Relaxed structures from a DFT study of Ir on Sb's site in Sb2Se3 (Pnma)

They can include metastable forms and reference structures, such as a clean host or a free molecule. Learned potentials proposed many of the starting structures, and made any amorphous part.

A periodic cell (IrSb23Se36, charge -2), relaxed in r2SCAN+rVV10 with forces of up to 0.22 eV/Å left:
60
Lattice="0 0 -11.609 0 -11.9659 0 -12.0115 0 0" pbc="T T T"
Sb -4.287 -9.211 -11.371
Se -9.828 -0.184 -11.356
Sb -4.213 -1.116 -11.295
Sb -4.317 -5.177 -11.107
Se -10.493 -8.702 -10.923
Se -10.51 -4.779 -10.888
Se -6.839 -9.436 -10.479
Se -6.707 -0.978 -10.446
Se -6.706 -5.168 -10.048
Sb -11.435 -10.944 -9.765
Sb -11.895 -2.799 -9.766
Sb -11.758 -6.78 -9.655
Se -3.518 -11.1 -9.449
Se -3.622 -7.236 -9.381
Se -3.607 -3.105 -9.369
Se -9.591 -6.841 -7.98
Se -9.652 -2.842 -8.032
Se -9.467 -10.827 -7.931
Sb -5.65 -11.101 -7.783
Sb -5.732 -7.14 -7.777
Sb -5.767 -3.138 -7.804
Se -0.702 -8.833 -7.21
Se -0.709 -4.841 -7.161
Se -0.702 -0.823 -7.142
Se -4.461 -9.112 -6.453
Se -4.591 -5.122 -6.478
Se -4.436 -1.129 -6.524
Sb -10.321 -8.819 -6.188
Sb -10.299 -4.815 -6.226
Sb -10.281 -0.915 -6.223
Sb -1.762 -6.752 -5.36
Sb -1.758 -10.761 -5.301
Sb -1.754 -2.773 -5.304
Se -7.428 -11.192 -5.138
Se -7.602 -7.256 -5.07
Se -7.551 -3.082 -5.115
Se -11.417 -10.813 -4.163
Se -11.441 -6.857 -4.206
Se -11.394 -2.854 -4.226
Sb -6.181 -1.194 -3.819
Sb -6.329 -9.187 -3.714
Sb -6.496 -5.17 -3.728
Se -2.561 -8.814 -3.465
Se -2.553 -4.826 -3.478
Se -2.478 -0.844 -3.458
Se -8.663 -5.129 -2.262
Se -8.296 -1.015 -2.189
Se -8.44 -9.46 -2.044
Sb -0.38 -8.805 -1.995
Sb -0.252 -0.789 -2
Sb -0.371 -4.853 -1.944
Se -5.309 -11.131 -1.528
Se -5.437 -7.112 -1.514
Se -5.37 -3.239 -1.517
Se -1.478 -10.844 -0.57
Ir -7.562 -11.24 -0.508
Se -1.564 -6.803 -0.546
Sb -7.771 -3.123 -0.48
Se -1.482 -2.83 -0.547
Sb -7.832 -7.304 -0.409

A periodic cell (IrSb23Se36, charge -1, atomic moments summing to 0.5 μB), relaxed in r2SCAN+rVV10 with forces of up to 0.26 eV/Å left:
60
Lattice="0 0 -11.609 0 -11.9659 0 -12.0115 0 0" pbc="T T T"
Sb -4.313 -9.266 -11.359
Sb -4.25 -1.177 -11.297
Se -9.925 -0.22 -11.28
Sb -4.351 -5.225 -11.123
Se -10.506 -8.655 -10.93
Se -10.487 -4.846 -10.889
Se -6.866 -9.482 -10.474
Se -6.737 -1.038 -10.427
Se -6.73 -5.222 -10.064
Sb -11.448 -10.791 -9.732
Sb -11.767 -6.766 -9.586
Sb -11.655 -2.829 -9.643
Se -3.536 -11.148 -9.458
Se -3.639 -7.287 -9.403
Se -3.601 -3.151 -9.394
Se -9.584 -6.804 -7.984
Se -9.52 -2.794 -7.997
Se -9.461 -10.753 -7.938
Sb -5.661 -11.138 -7.787
Sb -5.736 -7.176 -7.783
Sb -5.738 -3.163 -7.78
Se -0.701 -8.786 -7.212
Se -0.676 -4.76 -7.227
Se -0.67 -0.793 -7.2
Se -4.479 -9.151 -6.451
Se -4.576 -5.167 -6.484
Se -4.432 -1.161 -6.522
Sb -10.31 -8.759 -6.18
Sb -10.298 -4.78 -6.195
Sb -10.279 -0.809 -6.193
Sb -1.739 -10.741 -5.332
Sb -1.764 -6.738 -5.348
Sb -1.742 -2.726 -5.295
Se -7.456 -11.234 -5.154
Se -7.615 -7.296 -5.072
Se -7.546 -3.124 -5.128
Se -11.42 -6.776 -4.25
Se -11.388 -10.77 -4.217
Se -11.371 -2.808 -4.238
Sb -6.225 -1.219 -3.802
Sb -6.365 -9.242 -3.708
Sb -6.492 -5.213 -3.747
Se -2.542 -8.767 -3.508
Se -2.54 -4.772 -3.488
Se -2.473 -0.799 -3.472
Se -8.661 -5.162 -2.283
Se -8.349 -1.063 -2.166
Se -8.48 -9.521 -2.036
Sb -0.385 -8.743 -1.969
Sb -0.243 -0.739 -1.986
Sb -0.367 -4.782 -1.945
Se -5.385 -11.188 -1.517
Se -5.448 -7.166 -1.531
Se -5.393 -3.274 -1.524
Se -1.493 -10.773 -0.593
Se -1.568 -6.756 -0.563
Se -1.421 -2.748 -0.552
Ir -7.607 -11.298 -0.48
Sb -7.787 -3.189 -0.481
Sb -7.82 -7.342 -0.43

A periodic cell (IrSb23Se36, charge +1, atomic moments summing to 0.8 μB), relaxed in r2SCAN+rVV10 with forces of up to 0.14 eV/Å left:
60
Lattice="0 0 -11.609 0 -11.9659 0 -12.0115 0 0" pbc="T T T"
Sb -4.166 -8.938 -11.298
Sb -4.189 -0.919 -11.323
Sb -4.284 -4.923 -11.14
Se -10.423 -9.103 -10.994
Se -10.472 -5.089 -10.989
Se -10.48 -1.101 -10.976
Se -6.727 -9.13 -10.477
Se -6.728 -0.678 -10.453
Se -6.696 -4.977 -10.13
Sb -11.637 -7.092 -9.664
Sb -11.644 -11.053 -9.623
Sb -11.683 -3.078 -9.644
Se -3.492 -10.909 -9.431
Se -3.585 -7.004 -9.376
Se -3.632 -2.894 -9.378
Se -9.528 -3.058 -8.052
Se -9.498 -11.034 -8.04
Se -9.499 -7.051 -8.049
Sb -5.649 -10.907 -7.852
Sb -5.726 -6.952 -7.774
Sb -5.77 -2.927 -7.744
Se -0.65 -9.025 -7.283
Se -0.662 -5.048 -7.297
Se -0.659 -1.049 -7.298
Se -4.481 -8.926 -6.472
Se -4.568 -4.923 -6.486
Se -4.491 -0.922 -6.505
Sb -10.288 -5.06 -6.261
Sb -10.281 -9.046 -6.241
Sb -10.288 -1.071 -6.248
Sb -1.737 -11.001 -5.377
Sb -1.756 -7.015 -5.367
Sb -1.752 -3.03 -5.371
Se -7.538 -10.941 -5.128
Se -7.581 -7.008 -5.07
Se -7.591 -2.89 -5.089
Se -11.381 -11.021 -4.304
Se -11.394 -7.026 -4.311
Se -11.387 -3.048 -4.325
Sb -6.279 -8.972 -3.808
Sb -6.404 -4.957 -3.78
Sb -6.303 -0.934 -3.809
Se -2.5 -9.013 -3.554
Se -2.538 -5.02 -3.561
Se -2.514 -1.031 -3.56
Se -8.568 -4.901 -2.251
Se -8.352 -9.192 -2.059
Sb -0.333 -8.992 -2.003
Sb -0.376 -5.005 -1.984
Sb -0.356 -1.026 -1.989
Se -8.358 -0.68 -2.011
Se -5.335 -6.902 -1.563
Se -5.303 -10.922 -1.514
Se -5.342 -2.967 -1.505
Se -1.516 -10.977 -0.635
Se -1.532 -7.003 -0.623
Se -1.564 -2.999 -0.621
Ir -7.455 -10.887 -0.471
Sb -7.703 -6.948 -0.484
Sb -7.722 -2.874 -0.44

A periodic cell (IrSb23Se36, charge +4), relaxed in r2SCAN+rVV10 with forces of up to 0.13 eV/Å left:
60
Lattice="0 0 -11.609 0 -11.9659 0 -12.0115 0 0" pbc="T T T"
Sb -4.271 -9.025 -11.452
Sb -4.387 -1.188 -11.424
Sb -4.208 -5.116 -11.189
Se -1.342 -10.846 -10.887
Se -10.33 -4.828 -10.944
Se -10.624 -0.898 -10.681
Se -10.203 -9.229 -10.419
Se -6.567 -9.092 -10.307
Se -6.629 -5.116 -10.247
Se -6.647 -1.133 -10.181
Se -3.398 -11.106 -9.727
Se -3.424 -7.118 -9.515
Se -3.456 -3.114 -9.498
Sb -11.805 -3.006 -9.537
Ir -11.577 -11.005 -9.275
Sb -11.685 -7.042 -9.298
Se -9.285 -10.349 -8.507
Se -9.583 -2.998 -8.026
Sb -5.637 -3.005 -7.966
Sb -5.587 -7.087 -7.88
Se -9.466 -6.778 -7.94
Se -0.67 -0.704 -7.769
Se -0.484 -9.16 -7.717
Sb -5.97 -10.998 -7.388
Se -0.706 -5.048 -7.183
Se -4.445 -1.001 -6.637
Se -4.416 -9.078 -6.485
Se -4.457 -5.095 -6.535
Sb -10.542 -0.927 -6.297
Sb -10.262 -8.863 -6.235
Sb -10.244 -4.781 -6.192
Se -7.654 -11.082 -5.282
Se -7.537 -7.132 -5.313
Sb -1.951 -6.597 -5.339
Se -7.534 -3.144 -5.322
Sb -1.958 -10.911 -5.096
Sb -1.93 -2.728 -5.084
Se -11.373 -2.637 -4.451
Se -11.449 -10.883 -4.425
Se -11.473 -7.049 -4.306
Sb -6.354 -5.113 -4.013
Sb -6.433 -9.038 -3.837
Sb -6.445 -1.207 -3.756
Se -2.383 -4.752 -3.511
Se -2.613 -9.014 -3.328
Se -2.65 -0.847 -3.336
Sb -0.223 -8.71 -2.378
Se -8.518 -5.117 -2.371
Se -8.614 -9.125 -2.311
Se -8.649 -1.101 -2.32
Se -5.403 -7.107 -1.692
Se -5.406 -3.107 -1.726
Se -5.442 -11.133 -1.644
Sb -11.771 -4.828 -1.583
Sb -0.361 -0.744 -1.236
Se -1.219 -6.827 -0.761
Sb -7.779 -3.17 -0.553
Se -1.47 -2.99 -0.599
Sb -7.783 -11.085 -0.492
Sb -7.73 -7.091 -0.521

A periodic cell (IrSb23Se36, charge +4, net moment 2 μB), relaxed in HSE06:
60
Lattice="0 0 -11.609 0 -11.9659 0 -12.0115 0 0" pbc="T T T"
Sb -4.207 -8.886 -11.323
Sb -4.18 -4.938 -11.239
Sb -4.103 -1.033 -11.249
Se -10.702 -5.013 -10.796
Se -11.631 -9.668 -10.695
Se -11.774 -0.838 -10.55
Se -6.445 -9.001 -10.083
Se -6.507 -4.963 -10.123
Se -6.391 -0.933 -10.099
Sb -0.267 -7.024 -9.776
Se -2.987 -10.983 -9.458
Se -3.405 -6.942 -9.437
Se -3.349 -2.979 -9.43
Sb -11.97 -3.158 -9.299
Ir -0.35 -11.152 -8.887
Se -9.978 -11.093 -8.256
Se -9.722 -7.114 -8.33
Se -9.623 -2.951 -8.159
Sb -5.133 -10.959 -7.828
Sb -5.506 -6.973 -7.782
Sb -5.465 -2.934 -7.806
Se -0.692 -9.18 -7.362
Se -0.705 -4.971 -7.188
Se -0.683 -0.915 -7.169
Sb -10.226 -9.024 -6.48
Sb -10.196 -5.216 -6.515
Se -4.404 -4.949 -6.415
Se -4.35 -8.889 -6.341
Sb -10.196 -1.042 -6.318
Se -4.32 -1.027 -6.329
Se -7.519 -10.993 -5.347
Sb -1.76 -10.933 -5.256
Sb -1.822 -6.892 -5.294
Se -7.557 -6.978 -5.246
Se -7.555 -3.026 -5.243
Sb -1.831 -3.069 -5.12
Se -11.333 -6.974 -4.59
Se -11.342 -10.894 -4.288
Se -11.364 -2.924 -4.272
Sb -6.478 -9.018 -3.891
Sb -6.401 -4.991 -3.922
Sb -6.464 -0.996 -3.902
Se -2.399 -8.889 -3.487
Se -2.386 -5.041 -3.426
Se -2.409 -0.9 -3.396
Sb -0.036 -8.775 -2.428
Sb -0.014 -1.065 -2.379
Se -8.511 -8.967 -2.167
Se -8.505 -0.977 -2.186
Se -8.427 -4.973 -2.134
Sb -0.077 -4.92 -1.73
Se -5.304 -10.948 -1.539
Se -5.297 -6.982 -1.475
Se -5.274 -2.941 -1.488
Se -1.13 -10.463 -0.701
Se -1.444 -6.902 -0.713
Se -1.324 -2.886 -0.737
Sb -7.611 -10.958 -0.426
Sb -7.632 -6.955 -0.378
Sb -7.607 -2.974 -0.407

A periodic cell (IrSb23Se36, charge +4), relaxed in HSE06:
60
Lattice="0 0 -11.609 0 -11.9659 0 -12.0115 0 0" pbc="T T T"
Sb -4.218 -8.893 -11.352
Sb -4.088 -1.041 -11.265
Sb -4.175 -4.94 -11.223
Se -11.672 -9.73 -10.733
Se -10.805 -4.908 -10.744
Se -11.801 -0.88 -10.579
Se -6.447 -9.009 -10.09
Se -6.505 -4.968 -10.11
Se -6.375 -0.929 -10.108
Sb -0.308 -7.005 -9.77
Se -2.955 -11.003 -9.477
Se -3.405 -6.959 -9.444
Se -3.336 -2.983 -9.434
Sb -11.915 -3.061 -9.166
Ir -0.352 -11.176 -8.881
Se -9.977 -11.108 -8.274
Se -9.715 -7.118 -8.344
Se -9.56 -2.938 -8.108
Sb -5.095 -10.968 -7.866
Sb -5.502 -6.976 -7.78
Sb -5.449 -2.927 -7.812
Se -0.688 -9.19 -7.385
Se -0.696 -5.013 -7.221
Se -0.644 -0.911 -7.142
Sb -10.228 -9.043 -6.509
Sb -10.189 -5.254 -6.506
Se -4.4 -4.952 -6.416
Se -4.351 -8.903 -6.347
Sb -10.145 -1.017 -6.297
Se -4.317 -1.029 -6.33
Se -7.528 -10.994 -5.339
Sb -1.838 -6.892 -5.305
Sb -1.751 -10.902 -5.248
Se -7.557 -6.976 -5.249
Se -7.554 -3.029 -5.242
Sb -1.813 -3.064 -5.147
Se -11.348 -6.998 -4.605
Se -11.339 -10.868 -4.268
Se -11.352 -2.917 -4.283
Sb -6.499 -9.027 -3.88
Sb -6.416 -4.995 -3.906
Sb -6.48 -0.998 -3.886
Se -2.4 -8.872 -3.483
Se -2.379 -5.041 -3.449
Se -2.379 -0.907 -3.411
Sb -0.036 -8.77 -2.415
Sb -11.993 -1.04 -2.379
Se -8.526 -8.959 -2.157
Se -8.521 -0.989 -2.182
Se -8.44 -4.973 -2.119
Sb -0.091 -4.902 -1.745
Se -5.324 -10.949 -1.54
Se -5.309 -6.989 -1.458
Se -5.284 -2.943 -1.479
Se -1.157 -10.519 -0.766
Se -1.325 -2.849 -0.796
Se -1.45 -6.873 -0.684
Sb -7.628 -10.958 -0.413
Sb -7.642 -6.952 -0.357
Sb -7.612 -2.971 -0.388

A periodic cell (IrSb23Se36, charge +3, net moment 1 μB), relaxed in HSE06:
60
Lattice="0 0 -11.609 0 -11.9659 0 -12.0115 0 0" pbc="T T T"
Sb -4.198 -8.883 -11.313
Sb -4.174 -4.943 -11.219
Sb -4.112 -1.032 -11.241
Se -10.569 -5.123 -10.899
Se -11.633 -9.664 -10.701
Se -11.704 -0.808 -10.523
Se -6.441 -9.003 -10.081
Se -6.515 -4.963 -10.116
Se -6.407 -0.927 -10.103
Sb -0.222 -7.001 -9.845
Se -2.987 -10.975 -9.452
Sb -0.036 -3.223 -9.547
Se -3.412 -6.946 -9.426
Se -3.376 -2.972 -9.409
Ir -0.344 -11.116 -8.875
Se -9.714 -7.086 -8.279
Se -9.978 -11.062 -8.242
Se -9.694 -2.984 -8.24
Sb -5.132 -10.951 -7.828
Sb -5.519 -6.972 -7.79
Sb -5.489 -2.924 -7.791
Se -0.692 -9.177 -7.299
Se -0.75 -4.919 -7.151
Se -0.697 -0.896 -7.15
Sb -10.244 -5.14 -6.537
Sb -10.233 -8.99 -6.438
Se -4.418 -4.945 -6.421
Sb -10.213 -1.08 -6.394
Se -4.348 -8.886 -6.348
Se -4.326 -1.021 -6.326
Se -7.518 -10.991 -5.327
Sb -1.777 -10.945 -5.272
Sb -1.805 -6.872 -5.301
Se -7.549 -6.98 -5.23
Se -7.559 -3.031 -5.226
Sb -1.802 -3.079 -5.108
Se -11.33 -6.98 -4.569
Se -11.363 -10.905 -4.261
Se -11.349 -2.915 -4.256
Sb -6.46 -9.018 -3.885
Sb -6.389 -4.995 -3.917
Sb -6.461 -0.997 -3.892
Se -2.389 -8.875 -3.483
Se -2.392 -5.041 -3.423
Se -2.4 -0.924 -3.348
Sb -0.03 -8.813 -2.46
Sb -0.017 -1.034 -2.353
Se -8.504 -8.96 -2.178
Se -8.507 -0.981 -2.181
Se -8.418 -4.973 -2.134
Sb -0.058 -4.955 -1.75
Se -5.312 -10.948 -1.532
Se -5.291 -6.979 -1.466
Se -5.277 -2.942 -1.477
Se -1.125 -10.5 -0.705
Se -1.457 -6.884 -0.696
Se -1.285 -2.941 -0.682
Sb -7.624 -10.955 -0.43
Sb -7.633 -6.95 -0.376
Sb -7.606 -2.974 -0.389

A periodic cell (IrSb23Se36, charge +2), relaxed in HSE06:
60
Lattice="0 0 -11.609 0 -11.9659 0 -12.0115 0 0" pbc="T T T"
Sb -4.207 -8.872 -11.283
Sb -4.184 -4.952 -11.232
Se -10.473 -5.307 -11.057
Sb -3.969 -1.001 -11.135
Se -11.656 -9.646 -10.665
Se -0.225 -0.835 -10.559
Se -6.456 -9.001 -10.06
Se -6.52 -4.968 -10.11
Se -6.329 -0.933 -10.092
Sb -0.189 -6.973 -9.934
Sb -0.128 -3.255 -9.744
Se -3.054 -10.948 -9.392
Se -3.422 -6.941 -9.399
Se -3.36 -2.998 -9.37
Ir -0.409 -11.065 -8.83
Se -10.041 -11.06 -8.289
Se -9.699 -7.067 -8.267
Se -9.747 -2.975 -8.345
Sb -5.227 -10.942 -7.779
Sb -5.53 -6.964 -7.787
Sb -5.503 -2.918 -7.764
Se -0.683 -9.139 -7.226
Se -0.759 -4.828 -7.137
Se -0.713 -0.862 -7.118
Sb -10.241 -5.082 -6.585
Sb -10.205 -1.084 -6.493
Sb -10.217 -8.962 -6.426
Se -4.414 -4.944 -6.42
Se -4.353 -8.883 -6.35
Se -4.32 -1.012 -6.328
Sb -1.764 -6.864 -5.38
Se -7.505 -11.005 -5.29
Sb -1.751 -10.936 -5.232
Se -7.536 -6.98 -5.188
Se -7.53 -3.035 -5.202
Sb -1.761 -3.079 -5.076
Se -11.295 -6.961 -4.63
Se -11.35 -10.903 -4.21
Se -11.325 -2.888 -4.209
Sb -6.438 -9.019 -3.861
Sb -6.342 -4.996 -3.89
Sb -6.419 -1.007 -3.868
Se -2.375 -8.829 -3.499
Se -2.371 -5.074 -3.447
Se -2.384 -0.909 -3.277
Sb -0.03 -8.793 -2.466
Sb -0.017 -1.055 -2.274
Se -8.487 -8.982 -2.159
Se -8.469 -0.984 -2.174
Se -8.394 -4.965 -2.139
Sb -0.009 -5.095 -1.839
Se -5.273 -10.947 -1.509
Se -5.281 -6.978 -1.464
Se -5.245 -2.956 -1.482
Se -1.248 -3.107 -0.762
Se -1.135 -10.421 -0.713
Se -1.509 -6.906 -0.697
Sb -7.577 -10.963 -0.41
Sb -7.642 -6.932 -0.383
Sb -7.558 -2.964 -0.39

A periodic cell (IrSb23Se36, charge +1, net moment 1 μB), relaxed in HSE06:
60
Lattice="0 0 -11.609 0 -11.9659 0 -12.0115 0 0" pbc="T T T"
Se -1.222 -10.96 -11.606
Sb -4.345 -8.969 -11.185
Sb -4.325 -4.964 -11.192
Sb -4.334 -0.965 -11.18
Se -10.461 -5.05 -11.091
Se -10.52 -9.053 -10.896
Se -10.546 -0.941 -10.908
Se -6.669 -4.987 -10.16
Se -6.685 -8.965 -10.138
Se -6.679 -0.999 -10.144
Ir -11.491 -10.963 -9.646
Sb -11.62 -7.024 -9.537
Sb -11.682 -2.933 -9.54
Se -3.573 -10.955 -9.391
Se -3.515 -6.97 -9.423
Se -3.514 -2.982 -9.425
Se -9.485 -10.987 -8.241
Se -9.525 -3.116 -8.089
Se -0.41 -9.303 -7.987
Se -9.499 -6.894 -8.042
Se -0.437 -0.693 -8.007
Sb -5.674 -10.934 -7.779
Sb -5.615 -6.953 -7.799
Sb -5.615 -2.947 -7.791
Se -0.74 -4.968 -7.15
Sb -10.269 -0.937 -6.502
Sb -10.264 -9.095 -6.435
Se -4.508 -8.948 -6.438
Se -4.484 -4.947 -6.447
Se -4.497 -0.948 -6.444
Sb -10.354 -5.013 -6.156
Se -7.64 -11.003 -5.203
Se -7.59 -7.004 -5.205
Sb -1.786 -6.953 -5.16
Se -7.581 -3.015 -5.216
Sb -1.761 -3.072 -5.128
Sb -1.88 -10.962 -5.027
Se -11.363 -11.003 -4.539
Se -11.357 -7.112 -4.431
Se -11.364 -2.906 -4.324
Sb -6.445 -5.008 -3.858
Sb -6.495 -8.999 -3.833
Sb -6.483 -1.02 -3.845
Se -2.451 -5.025 -3.477
Se -2.466 -9.051 -3.318
Se -2.484 -0.88 -3.286
Se -8.56 -4.983 -2.254
Se -8.606 -8.985 -2.237
Se -8.591 -0.999 -2.236
Sb -0.052 -5.008 -1.738
Sb -0.199 -0.969 -1.7
Sb -0.185 -9.029 -1.615
Se -5.447 -10.966 -1.512
Se -5.413 -6.988 -1.549
Se -5.42 -2.979 -1.533
Se -1.483 -3.026 -0.702
Se -1.473 -6.963 -0.619
Sb -7.755 -6.975 -0.471
Sb -7.762 -2.997 -0.455
Sb -7.786 -10.983 -0.448

A periodic cell (IrSb23Se36), relaxed in HSE06:
60
Lattice="0 0 -11.609 0 -11.9659 0 -12.0115 0 0" pbc="T T T"
Se -1.232 -10.956 -11.605
Sb -4.34 -8.966 -11.184
Sb -4.324 -4.96 -11.206
Sb -4.331 -0.957 -11.182
Se -10.426 -5.036 -11.121
Se -10.534 -9.045 -10.88
Se -10.54 -0.927 -10.91
Se -6.667 -4.987 -10.17
Se -6.682 -1.002 -10.15
Se -6.687 -8.965 -10.144
Ir -11.502 -10.976 -9.608
Sb -11.677 -7.024 -9.559
Sb -11.664 -2.933 -9.571
Se -3.588 -10.953 -9.382
Se -3.52 -6.971 -9.427
Se -3.518 -2.977 -9.427
Se -9.496 -10.98 -8.225
Se -9.538 -6.877 -8.065
Se -9.527 -3.115 -8.087
Se -0.423 -0.709 -7.983
Se -0.429 -9.28 -7.949
Sb -5.7 -10.934 -7.794
Sb -5.625 -6.953 -7.809
Sb -5.625 -2.949 -7.801
Se -0.752 -4.967 -7.112
Se -4.48 -4.948 -6.469
Sb -10.266 -0.934 -6.476
Se -4.514 -0.946 -6.456
Sb -10.281 -9.081 -6.446
Se -4.527 -8.949 -6.448
Sb -10.354 -5.015 -6.165
Se -7.632 -11.009 -5.192
Se -7.574 -7.001 -5.206
Sb -1.775 -6.923 -5.174
Se -7.562 -3.026 -5.211
Sb -1.753 -3.047 -5.132
Sb -1.857 -10.957 -5.046
Se -11.347 -10.994 -4.546
Se -11.361 -7.107 -4.414
Se -11.359 -2.884 -4.336
Sb -6.397 -5.015 -3.863
Sb -6.477 -9.002 -3.843
Sb -6.461 -1.025 -3.849
Se -2.453 -4.995 -3.488
Se -2.445 -9.058 -3.335
Se -2.471 -0.875 -3.307
Se -8.522 -4.988 -2.28
Se -8.592 -8.983 -2.245
Se -8.577 -1.006 -2.246
Sb -0.028 -4.989 -1.736
Sb -0.185 -0.943 -1.679
Sb -0.163 -9.028 -1.604
Se -5.45 -10.968 -1.509
Se -5.413 -6.989 -1.537
Se -5.42 -2.982 -1.526
Se -1.49 -6.95 -0.687
Se -1.481 -3.006 -0.71
Sb -7.794 -10.987 -0.45
Sb -7.772 -6.973 -0.476
Sb -7.778 -3.018 -0.467

A periodic cell (IrSb23Se36, charge -1, net moment 1 μB), relaxed in HSE06:
60
Lattice="0 0 -11.609 0 -11.9659 0 -12.0115 0 0" pbc="T T T"
Sb -4.41 -9.022 -11.274
Sb -4.412 -0.939 -11.262
Se -10.376 -8.578 -11.072
Sb -4.273 -4.967 -11.077
Se -10.467 -1.352 -11.069
Se -10.616 -5.003 -10.888
Ir -10.595 -10.903 -10.622
Se -6.71 -8.947 -10.103
Se -6.645 -4.977 -10.065
Se -6.718 -1.002 -10.103
Sb -11.852 -3.026 -9.657
Sb -11.854 -6.967 -9.64
Se -3.549 -10.958 -9.447
Se -3.507 -6.963 -9.361
Se -3.514 -2.972 -9.362
Se -9.551 -11.008 -8.413
Se -9.647 -6.985 -8.091
Se -9.651 -3.065 -8.087
Sb -5.61 -10.927 -7.789
Sb -5.595 -6.932 -7.768
Sb -5.602 -2.956 -7.757
Se -0.743 -9.023 -7.305
Se -0.731 -0.951 -7.278
Se -0.728 -5.004 -7.178
Sb -10.32 -9.085 -6.544
Sb -10.334 -1.028 -6.47
Se -4.477 -8.949 -6.41
Se -4.505 -4.937 -6.365
Se -4.484 -0.94 -6.399
Sb -10.339 -5.017 -6.213
Sb -1.686 -7.025 -5.407
Sb -1.714 -2.906 -5.348
Se -7.616 -10.997 -5.153
Sb -1.711 -10.977 -5.221
Se -7.596 -7.029 -5.128
Se -7.601 -2.991 -5.134
Se -11.33 -7.046 -4.373
Se -11.302 -2.954 -4.43
Se -11.355 -10.956 -4.242
Sb -6.475 -9.019 -3.778
Sb -6.489 -5.014 -3.761
Sb -6.477 -1.006 -3.783
Se -2.447 -4.968 -3.598
Se -2.459 -9.023 -3.429
Se -2.394 -0.958 -3.398
Se -8.586 -8.973 -2.166
Se -8.618 -4.98 -2.209
Se -8.595 -0.991 -2.157
Sb -0.209 -8.878 -2.108
Sb -0.406 -4.99 -1.954
Sb -0.106 -1.12 -1.992
Se -5.396 -6.965 -1.524
Se -5.423 -2.99 -1.502
Se -5.439 -10.956 -1.415
Se -1.559 -6.958 -0.66
Se -1.547 -2.996 -0.641
Se -0.609 -10.976 -0.361
Sb -7.737 -6.969 -0.425
Sb -7.768 -2.991 -0.401
Sb -8.033 -10.97 -0.275

A periodic cell (IrSb23Se36, charge -2), relaxed in HSE06:
60
Lattice="0 0 -11.609 0 -11.9659 0 -12.0115 0 0" pbc="T T T"
Sb -4.452 -9.035 -11.324
Sb -4.455 -0.903 -11.321
Se -10.417 -8.588 -11.071
Se -10.497 -1.408 -11.094
Sb -4.271 -4.962 -11.045
Se -10.623 -5.027 -10.883
Ir -10.568 -10.983 -10.605
Se -6.731 -8.954 -10.105
Se -6.736 -0.994 -10.112
Se -6.643 -4.978 -10.041
Sb -11.806 -6.992 -9.58
Sb -11.859 -3.055 -9.637
Se -3.575 -10.956 -9.477
Se -3.498 -6.958 -9.355
Se -3.506 -2.972 -9.36
Se -9.446 -10.978 -8.414
Se -9.648 -3.049 -8.108
Se -9.619 -6.959 -8.039
Sb -5.605 -10.925 -7.797
Sb -5.589 -6.929 -7.783
Sb -5.595 -2.952 -7.767
Se -0.721 -9.043 -7.306
Se -0.714 -0.952 -7.298
Se -0.698 -4.983 -7.169
Sb -10.281 -0.942 -6.579
Sb -10.313 -9.055 -6.493
Se -4.479 -8.951 -6.41
Se -4.516 -4.932 -6.361
Se -4.484 -0.929 -6.401
Sb -10.316 -5.003 -6.172
Sb -1.682 -7.042 -5.406
Sb -1.681 -2.911 -5.382
Sb -1.701 -10.968 -5.181
Se -7.61 -10.997 -5.129
Se -7.58 -7.034 -5.13
Se -7.594 -2.987 -5.132
Se -11.299 -7.052 -4.44
Se -11.32 -2.956 -4.404
Se -11.335 -10.962 -4.239
Sb -6.5 -5.012 -3.762
Sb -6.491 -9.026 -3.725
Sb -6.495 -1.002 -3.743
Se -2.451 -4.994 -3.631
Se -2.419 -9 -3.429
Se -2.413 -0.959 -3.409
Se -8.628 -8.949 -2.165
Se -8.629 -4.981 -2.215
Se -8.626 -1.016 -2.151
Sb -0.103 -1.108 -2.063
Sb -0.159 -8.836 -2.012
Sb -0.431 -4.995 -1.964
Se -5.335 -10.951 -1.476
Se -5.432 -6.962 -1.518
Se -5.444 -2.999 -1.503
Se -1.551 -3.003 -0.67
Se -1.585 -6.959 -0.637
Se -0.555 -10.976 -0.422
Sb -7.782 -6.999 -0.416
Sb -7.793 -2.99 -0.403
Sb -8.214 -10.981 -0.18

A periodic cell (IrSb23Se36, charge -3, net moment 1 μB), relaxed in HSE06:
60
Lattice="0 0 -11.609 0 -11.9659 0 -12.0115 0 0" pbc="T T T"
Sb -4.429 -9.07 -11.376
Sb -4.426 -0.89 -11.358
Se -10.422 -8.577 -11.121
Se -10.489 -1.419 -11.138
Sb -4.245 -4.97 -11.011
Se -10.604 -5.02 -10.888
Ir -10.521 -10.981 -10.694
Se -6.713 -8.964 -10.14
Se -6.717 -0.991 -10.139
Se -6.627 -4.975 -10.032
Sb -11.775 -6.983 -9.582
Sb -11.828 -3.053 -9.624
Se -3.553 -10.958 -9.492
Se -3.463 -6.94 -9.333
Se -3.477 -2.981 -9.342
Se -9.56 -10.977 -8.395
Se -9.642 -3.026 -8.078
Se -9.621 -6.981 -8.013
Sb -5.604 -10.924 -7.829
Sb -5.569 -6.931 -7.801
Sb -5.582 -2.951 -7.792
Se -0.724 -9.024 -7.268
Se -0.716 -0.959 -7.261
Se -0.699 -4.987 -7.162
Sb -10.307 -9.122 -6.467
Sb -10.289 -0.905 -6.528
Se -4.47 -8.965 -6.432
Se -4.527 -4.932 -6.353
Se -4.479 -0.918 -6.426
Sb -10.345 -5.008 -6.135
Sb -1.694 -7.039 -5.383
Sb -1.699 -2.913 -5.348
Sb -1.718 -10.966 -5.201
Se -7.616 -10.991 -5.127
Se -7.572 -7.039 -5.137
Se -7.581 -2.984 -5.145
Se -11.341 -7.018 -4.359
Se -11.354 -2.981 -4.334
Se -11.356 -10.966 -4.244
Sb -6.487 -5.01 -3.774
Sb -6.49 -1.008 -3.75
Sb -6.484 -9.018 -3.73
Se -2.509 -4.982 -3.583
Se -2.446 -8.998 -3.444
Se -2.426 -0.964 -3.427
Se -8.619 -8.934 -2.182
Se -8.628 -4.982 -2.231
Se -8.621 -1.035 -2.178
Sb -0.211 -8.871 -1.977
Sb -0.443 -4.988 -1.99
Sb -0.154 -1.075 -1.978
Se -5.128 -10.956 -1.551
Se -5.417 -6.966 -1.537
Se -5.427 -2.997 -1.531
Se -1.567 -2.991 -0.657
Se -1.592 -6.961 -0.642
Sb -7.778 -7.007 -0.433
Sb -7.786 -2.981 -0.434
Se -0.727 -10.974 -0.333
Sb -8.206 -10.981 -0.196
